DFT results

compound  symmetry  system  theory  remark  result  experimental value
ordered LaIn₀.₅Ga₀.₅  P4/mmm  -  SCAN  -  density of states within about 0.2 eV of the Fermi level 0.538 states/eV per atom; mean Fermi velocity 3.885 10⁵ m/s  -
GaBP₂  P4̄m2  under uniaxial strain of -0.5% in the [001] direction  PBEsol  -  lowest optical phonon at the zone centre (negative if imaginary) 161.4 cm⁻¹; mean lattice thermal conductivity at 300 K 79.98 W/(m K); lattice thermal conductivity across the c axis at 300 K 88.38 W/(m K); lattice thermal conductivity along the c axis at 300 K 63.17 W/(m K); mean lattice thermal conductivity at 300 K with a single isotope of each element 87.50 W/(m K)  -
CsOsF₆ (cesium hexafluoroosmate(V))  R3̄m  in the FrOsF₆ lattice  optB86b-vdW  -  largest spin moment on one atom 2.175 μB  -
ordered YBr₂I₀.₅Cl₀.₅  Cm  -  rVV10  without LO-TO splitting  highest zone-center phonon frequency 242 cm-1  -
ScTiZr₆Cu₄  I4mm  (001) in-plane biaxial strain of +1.2%  SevenNet-l3i5 (machine-learned potential)  -  lowest optical phonon at the zone centre (negative if imaginary) 50.17 cm⁻¹  -
FeCoAl₂  Fm3̄m  -  MS2  -  density of states within about 0.2 eV of the Fermi level 0.419 states/eV per atom; mean Fermi velocity 4.880 10⁵ m/s  -
InNiBi  F4̄3m  -  SOGGA  -  density of states within about 0.4 eV of the Fermi level 0.461 states/eV per atom  -
NH₄Br (ammonium bromide)  Imm2  -  r²SCAN  doubtful: two programs disagree under PBEsol  lowest optical phonon at the zone centre (negative if imaginary) -110.2 cm⁻¹  -
Co3Si  P63/mmc  +3% biaxial strain in the (10-10) plane  PBEsol  -  volume 10.5 Å³/atom  -
ordered GeS₀.₅Se₁.₅  Cm  (001) in-plane biaxial strain of -2.4%  r2SCAN+D3(BJ)  -  calculated smallest direct gap 1.406 eV  -
Zr₂TaIr  P4₂/mmc  -  PBEsol  -  volume 18.2 Å³/atom  -
CsAsSTe  R3m  -  PBEsol  -  mean electron effective mass 0.14 m_e  -
CaRh₄P₃  P4/mmm  -  PBEsol  -  phonon-limited resistivity at 300 K 18.1 μΩ cm  -
3R-WS2  R3m  +3.6% shear strain between [11-20] and [1-100]  HSE06+D3  -  calculated smallest direct gap 2.406 eV; energy relative to the unstrained cell 7.479 meV/atom; shear stress 3.693 GPa  unstrained WS2 (3R, R3m): smallest direct gap 2.06 eV (77 K, A exciton transition energy, exciton binding not added)
NaBO2  C2/c  -  HSE06+D3  -  calculated smallest direct gap 6.837 eV  -
ordered Hf₀.₂Ti₀.₈S₀.₈Se₁.₂  P3m1  under uniaxial strain of -1.2% in the [11̄00] direction  r2SCAN+D3(BJ)  -  lowest optical phonon at the zone centre (negative if imaginary) 15.25 cm⁻¹  -
NbPd3  Fmmm  -  rev-vdW-DF2  -  density of states within about 0.4 eV of the Fermi level 0.526 states/eV per atom  -
wurtzite HgSe  P63mc  -  SCAN+rVV10  -  volume 28.9 Å³/atom  HgSe (F-43m): volume 28.07 Å³/atom (diffraction)
Pd₅GaSe  P4/mmm  -  PET-MAD-S 1.6 (machine-learned potential)  without LO-TO splitting  highest zone-center phonon frequency 221 cm-1  -
La2AsTe  R-3m  -  r2SCAN+SOC  -  density of states within about 0.2 eV of the Fermi level 0.437 states/eV per atom; mean Fermi velocity 5.436 10⁵ m/s  -
Sn₃Pb₃Si₂  P3m1  -  r²SCAN  -  lattice constant a 4.522 Å; lattice constant c 15.04 Å; density 6.448 g/cm³; mean distance to the nearest neighbour 2.706 Å; shortest distance from Si to its first shell of neighbours 2.386 Å; longest distance from Si to its first shell of neighbours 2.386 Å  -
Sc3In2YN6  P2/m  -  PET-OMAD-S (machine-learned potential)  -  formation energy -1.25 eV/atom  -
MgHgZnSe₃  P3m1  under biaxial strain of -3% in the (112̄0) plane, other dimensions fixed  HSE06  -  calculated band gap 1.29 eV  -
Sr2CaSe3  P-3m1  -  LDA  doubtful: it includes the strain energy of another functional's geometry  formation energy -2.08 eV/atom  -